DFT results

La3RhAu5 (P-62m, no. 189) was studied in DFT-r2SCAN, where its formation energy from the elements equals -0.8 eV atom⁻¹.

Within DFT-r2SCAN, CsSnBSe3 (P-1, no. 2) is found to have a formation energy from the elements of -0.6 eV atom⁻¹.

Within DFT-PBE, Ta3WB3C (Cmcm, no. 63) is found to have a formation energy from the elements of -0.7 eV atom⁻¹.

YFe3Pt2 (P6/mmm, no. 191) was studied in DFT-PBE, where its ρ equals 10.95 g/cm³, its cohesive energy Ec equals 5.42 eV atom⁻¹ and its electronic density of states at the Fermi level N(EF) equals 1.06 per eV per atom.

Within r²SCAN+U, CrF3 (R-3c) is found to have a highest magnetic moment on any atom of 2.40 μB, a magnetic polarization J of 0.00 T and a ferromagnetic stabilization energy relative to the lowest competing magnetic order of -7 meV per magnetic atom. When it is measured, the ordered moment is 3 μB (for Cr, 4.2 K).

HfTaO3N (P21, no. 4) was studied in DFT-HSE06, where its computed band gap equals 4.3 eV. Measurements on Ta0.5Hf0.5N0.5O1.5 (alloy, P21/c) find a band gap of 2.27 eV (diffuse reflectance).

Within DFT-r2SCAN, Gd2Fe2Ru3Ga9 (I4/mmm, no. 139) is found to have a mean atomic volume of 16 Å3/atom.

Within HSE06+D3, Tl5Lu3Y2O10 (C2/m, no. 12) is found to have a computed smallest direct gap of 2.62 eV, a ρ of 9.61 g/cm³ and an energy above the convex hull of competing phases of 40 meV/atom.

β-PbF2 was studied in DFT-r2SCAN, where its ρ equals 7.85 g/cm³ and its cohesive energy Ec equals 4.08 eV atom⁻¹. In experiments on it, the density is 7.68 g/cm³ (cubic). In experiments on PbF2 (phase not stated), the cohesive energy is 244.2 kcal/mol.

Within r²SCAN+rVV10, CsSrI3 (Pnma, no. 62) is found to have a formation energy from the elements of -1.9 eV atom⁻¹.

CsNbN2 (I-42d) was studied in DFT-HSE06, where its computed smallest direct gap equals 2.76 eV.

NiAs-type TiAs was studied in PBEsol with the coupling to phonons, where its Sommerfeld coefficient equals 5.39 mJ/(mol K²).